formula; space group; system; theory; remark; result; experiment
Cu2EuGa2; P4/nmm; -; MACE-MPA-0 (machine-learned potential); -; "c44 14.20 GPa; Voigt-Reuss-Hill Poisson ratio ν_VRH 0.375; longitudinal sound speed in the polycrystalline material 3.433 km s⁻¹; shear sound speed (polycrystalline) 1.534 km s⁻¹; Debye temperature ΘD from the average sound velocity 195.1 K"; -
CsCl-type InLa; -; -; r2SCAN meta-GGA; -; "c44 39.95 GPa; Voigt-Reuss-Hill Poisson ratio ν_VRH 0.311; longitudinal sound speed in the polycrystalline material 3.447 km s⁻¹; shear sound speed (polycrystalline) 1.806 km s⁻¹; Debye temperature ΘD from the average sound velocity 191.4 K"; -
AuCuIn8Ni2; P422; -; PET-OMat-S (machine-learned potential); -; "c44 6.88 GPa; Voigt-Reuss-Hill Poisson ratio ν_VRH 0.405"; -
InN; P42/mnm; -; GGA-PBEsol; -; "c44 42.53 GPa; Voigt-Reuss-Hill Poisson ratio ν_VRH 0.341; empirically estimated Vickers hardness 6.723 GPa; longitudinal sound speed in the polycrystalline material 5.291 km s⁻¹; shear sound speed (polycrystalline) 2.599 km s⁻¹; Debye temperature ΘD from the average sound velocity 343.2 K"; InN (P63mc): nanoindentation hardness = 8.8 GPa (295 K, nanoindentation on the basal faces), Debye temperature = 660 K (298 K)
Mn4RuZr5; P4/mmm; -; SevenNet-0 (machine-learned potential); -; "c44 9.07 GPa; Voigt-Reuss-Hill Poisson ratio ν_VRH 0.451; longitudinal sound speed in the polycrystalline material 4.956 km s⁻¹; shear sound speed (polycrystalline) 1.484 km s⁻¹; Debye temperature ΘD from the average sound velocity 197.5 K"; -
Mn3Ta4; I4/mmm; -; PET-OMat-S (machine-learned potential); -; "c44 90.18 GPa; Voigt-Reuss-Hill Poisson ratio ν_VRH 0.303; longitudinal sound speed in the polycrystalline material 5.060 km s⁻¹; shear sound speed (polycrystalline) 2.689 km s⁻¹; Debye temperature ΘD from the average sound velocity 363.4 K"; -
NbNi2Ti3; P4/mmm; -; PET-OMat-S (machine-learned potential); -; "c44 49.52 GPa; Voigt-Reuss-Hill Poisson ratio ν_VRH 0.416"; -
Ni3Bi; I4/mmm; -; HSE06 hybrid DFT; doubtful: it relaxed to a cell whose proportions differ from the given one's by over 8%; c44 58.11 GPa; -
CaNi3SiGe3O12; R-3; -; PET-OMat-S (machine-learned potential); -; "c44 113.2 GPa; Voigt-Reuss-Hill Poisson ratio ν_VRH 0.262; longitudinal sound speed in the polycrystalline material 7.895 km s⁻¹; shear sound speed (polycrystalline) 4.483 km s⁻¹; Debye temperature ΘD from the average sound velocity 699.2 K"; -
chromium diarsenide; P-6m2; -; DFT-LDA; -; "c44 63.38 GPa; Voigt-Reuss-Hill Poisson ratio ν_VRH 0.292; longitudinal sound speed in the polycrystalline material 5.329 km s⁻¹; shear sound speed (polycrystalline) 2.889 km s⁻¹; Debye temperature ΘD from the average sound velocity 378.7 K"; -
In8N3As4P; P3m1; -; PET-OMAD-S (machine-learned potential); -; "c44 13.41 GPa; Voigt-Reuss-Hill Poisson ratio ν_VRH 0.368; empirically estimated Vickers hardness 3.061 GPa; longitudinal sound speed in the polycrystalline material 4.053 km s⁻¹; shear sound speed (polycrystalline) 1.855 km s⁻¹; Debye temperature ΘD from the average sound velocity 219.6 K"; -
Co3FeZn4; P4/mmm; -; SevenNet-l3i5 (machine-learned potential); -; "c44 83.98 GPa; Voigt-Reuss-Hill Poisson ratio ν_VRH 0.338; longitudinal sound speed in the polycrystalline material 5.104 km s⁻¹; shear sound speed (polycrystalline) 2.528 km s⁻¹; Debye temperature ΘD from the average sound velocity 365.3 K"; -
Co3Ru7; P-6m2; -; PET-OMat-S (machine-learned potential); -; "c44 131.2 GPa; Voigt-Reuss-Hill Poisson ratio ν_VRH 0.249; longitudinal sound speed in the polycrystalline material 6.267 km s⁻¹; shear sound speed (polycrystalline) 3.625 km s⁻¹; Debye temperature ΘD from the average sound velocity 510.0 K"; -
O6RuSrTe; P312; -; GGA-PBEsol; -; "c44 40.95 GPa; largest atomic spin magnetic moment 1.232 μB; Voigt-Reuss-Hill Poisson ratio ν_VRH 0.307; longitudinal sound speed in the polycrystalline material 5.442 km s⁻¹; shear sound speed (polycrystalline) 2.873 km s⁻¹; Debye temperature ΘD from the average sound velocity 396.0 K"; -
AuCaCuLa; F-43m; -; GGA-PBEsol; -; "c44 26.77 GPa; Voigt-Reuss-Hill Poisson ratio ν_VRH 0.327; longitudinal sound speed in the polycrystalline material 3.499 km s⁻¹; shear sound speed (polycrystalline) 1.775 km s⁻¹; Debye temperature ΘD from the average sound velocity 206.9 K"; -
Ag2AlTi; Fm-3m; -; HISS; -; "c44 71.55 GPa; Voigt-Reuss-Hill Poisson ratio ν_VRH 0.387"; -
cesium niobate; P4mm; -; SevenNet-l3i5 (machine-learned potential); -; "c44 22.27 GPa; Voigt-Reuss-Hill Poisson ratio ν_VRH 0.298; longitudinal sound speed in the polycrystalline material 4.634 km s⁻¹; shear sound speed (polycrystalline) 2.486 km s⁻¹; Debye temperature ΘD from the average sound velocity 310.0 K"; -
Al2Cu3Ir2Nb; P3m1; -; SevenNet-0 (machine-learned potential); -; "c44 22.04 GPa; Voigt-Reuss-Hill Poisson ratio ν_VRH 0.431; longitudinal sound speed in the polycrystalline material 4.408 km s⁻¹; shear sound speed (polycrystalline) 1.532 km s⁻¹; Debye temperature ΘD from the average sound velocity 210.6 K"; -
Sr2ZnO3; P-3m1; on the lattice of Ca2ZnO3; rigid-ion Morse (force field); -; "c44 130.1 GPa; Voigt-Reuss-Hill Poisson ratio ν_VRH 0.374; longitudinal sound speed in the polycrystalline material 6.353 km s⁻¹; shear sound speed (polycrystalline) 2.848 km s⁻¹; Debye temperature ΘD from the average sound velocity 417.2 K"; -
CoIrSi; P4/nmm; -; MACE-MPA-0 (machine-learned potential); -; "c44 77.98 GPa; Voigt-Reuss-Hill Poisson ratio ν_VRH 0.344; longitudinal sound speed in the polycrystalline material 5.231 km s⁻¹; shear sound speed (polycrystalline) 2.552 km s⁻¹; Debye temperature ΘD from the average sound velocity 370.3 K"; -
Co4MgZn3; P4/mmm; -; GGA-PBEsol; doubtful: the cell is unstable against strain in DFT; "c44 94.44 GPa; Voigt-Reuss-Hill Poisson ratio ν_VRH 0.352"; -
Al4CoNiRu2; P4mm; -; PET-OMat-S (machine-learned potential); -; "c44 114.2 GPa; Voigt-Reuss-Hill Poisson ratio ν_VRH 0.270; longitudinal sound speed in the polycrystalline material 6.603 km s⁻¹; shear sound speed (polycrystalline) 3.706 km s⁻¹; Debye temperature ΘD from the average sound velocity 525.5 K"; -
Ru2S6Sr; P-31m; -; GGA-PBEsol; -; "c44 64.60 GPa; Voigt-Reuss-Hill Poisson ratio ν_VRH 0.282; longitudinal sound speed in the polycrystalline material 5.915 km s⁻¹; shear sound speed (polycrystalline) 3.260 km s⁻¹; Debye temperature ΘD from the average sound velocity 409.1 K"; -
InPd2Y2; P4/mbm; in the unit cell of Np2Pd2In; CHGNet 0.3.0 (machine-learned potential); doubtful: it relaxed to a cell whose proportions differ from the given one's by over 8%; "c44 9.76 GPa; Voigt-Reuss-Hill Poisson ratio ν_VRH 0.440; longitudinal sound speed in the polycrystalline material 3.449 km s⁻¹; shear sound speed (polycrystalline) 1.129 km s⁻¹; Debye temperature ΘD from the average sound velocity 135.1 K"; -